Calculated properties

| Crystal | Space group | Theory | Remark | Computed E_gap [eV] | measured |
|---|---|---|---|---|---|
| CuIn3Sb2Te2 | P-4m2 | r2SCAN | without spin-orbit coupling | 0.07 | - |
| HfSi2O6 | C2/c | r2SCAN | - | 6.22 | - |
| AlSiCN | P3m1 | HSE06 | - | 1.48 | - |
| ZnAlAsSe | R3m | HSE06 | - | 2.42 | - |
| ε1-Cu3Ge | Pmmn | r2SCAN+rVV10 | - | 0.00 | - |
| SiTe (silicon monotelluride) | Cmc2_1 | HSE06 | - | 0.99 | SiTe (amorphous): optical gap 1.24 eV (mobility edge to mobility edge transition, pump-probe reflectivity) |
| BaZr(BO3)2 | R-3 | evGW0 | - | 7.53 | - |
| ilmenite-type CuVO3 | R-3 | r2SCAN | - | 0.71 | - |
| Sc2TeO6 | P321 | DD-RSH-CAM with spin-orbit coupling | - | 6.62 | - |
| ThSiO4 | P21/c | DD-r2SCANH with spin-orbit coupling | - | 8.28 | - |
| LaSF | P4/nmm | an optimally tuned hybrid with spin-orbit coupling | - | 2.86 | band gap 2.71 eV (powder, diffuse reflectance) |
| Ba4ZrTi3O12 | I4mm | evGW0 | - | 4.16 | - |
| Mg2VN3 | Cmc2_1 | r2SCAN | - | 2.20 | - |
| CdTeI | C2/m | HSE06 | - | 1.82 | - |
| Hf3SiC2 | P6_3/mmc | r2SCAN | - | 0.00 | - |
| GeF4 (tetrafluorogermane) | I-43m | DD-r2SCANH with spin-orbit coupling | - | 12.33 | - |